KCuGaF6 (P21/c): calculated and measured properties

Volume: calculated: DFT-r2SCAN 13.38 Å³/atom | measured: 13.52 Å³/atom (diffraction)